α-cristobalite gallium phosphate by r2SCAN meta-GGA => volume 14.0 Å³ per atom [experiment: volume 13.89 Å³/atom (diffraction)]